Simulation summary

r²SCAN predicts that D0a MoNi₃ has a calculated E_g of 0.0 eV.
rVV10 predicts that CoSb2-type IrN₂ (+2.4% uniaxial strain along [010]) has a calculated E_g of 0.5 eV.
HSE12 predicts that SrHg₃Ga (I4mm) (on the lattice of SrZn3Ga) has a calculated E_g of 0.0 eV.
HSE06 gives GeSe2 (I-42d) (-3% biaxial strain in the (110) plane) a calculated E_g of 2.5 eV. In the lab, unstrained GeSe2 (amorphous) shows an optical gap of 2.18 eV (298 K, Tauc gap).
GW (G0W0@PBEsol) gives LiSrAs (P-6m2) a calculated E_g of 1.2 eV.
HSE06 predicts that LaAl (P6₃/mmc) has a calculated E_g of 0.0 eV. As measured, LaAl (Cmcm) has a band gap of 0 eV (a metal, no gap).
r²SCAN+D4 gives RbKAuAs (Ama2) (at 1.5 GPa) a calculated E_g of 1.2 eV.
PBEsol gives Al₄N₂PAs (I-4) a calculated E_g of 1.1 eV.